First-principles data

When an As-on-S substitution in TiHf₂SSe₅ in P3m1 (1/4 substitution) is calculated with rev-vdW-DF2 (remark: doubtful: it includes the strain energy of another functional's geometry), the substitution energy is 2.58 eV.
When a Ge-on-Al substitution in AlCd₂AgS₄ in I4̄2m (1/4 substitution) is calculated with DFT-PBEsol, the substitution energy is 2.72 eV.
When a neutral missing Cu atom in Cu₃Pd₂Ba in P6/mmm (36-site supercell, all Δμ = 0 relative to the elemental phases) is calculated with r2SCAN+SOC (remark: doubtful: it includes the strain energy of another functional's geometry), the E_f is 0.87 eV.
We ran DFT (LDA) on a (111)-oriented surface of NiRh₃ in Pm3̄m (thickness t = 4.3 Å) and found that its net magnetic moment μ is 0.32 μB per atom.
When Hg₂Cd₃Se₂Te₃ in Cm is calculated with DFT-PBEsol, the softest optical mode frequency at q = 0 (negative if unstable) is 22.88 cm-1.
We ran DFT-PBEsol on β-magnesium pyrophosphate in C2/m and found that its V/N is 10.7 Å3/atom. In the lab, it shows a volume of 10.69 Å³/atom (diffraction).
When the (110) surface of NbRh4Al5 in P4/mmm (8.3 Å film) is calculated with DFT (r2SCAN), the surface energy γ is 2.03 J/m².
We ran hybrid DFT (HSE06) on a neutral Pt-on-Au antisite defect in AuPt₂Sc₃ in P4/mmm (24-site supercell, all Δμ = 0 relative to the elemental phases) (remark: doubtful: it includes the strain energy of another functional's geometry) and found that its E_f is -0.93 eV.
We ran DFT (r2SCAN) on In4Ga3BSb8 in P3m1 and found that its V/N is 30.5 Å3/atom.
When Ga₃In₂PAs₄ in Imm2 is calculated with PET-OMat-S+D3(BJ) (machine-learned potential), the bulk modulus B is 62 GPa.
When ZrHf2S in Cmcm is calculated with HSE12, the mean density of states in a window of roughly ±0.4 eV centred on EF is 0.371 states/eV per atom.
When the (110) surface of AuCu4 in I4/m (16.5 Å film) is calculated with DFT (r2SCAN), the vacuum work function is 4.29 eV.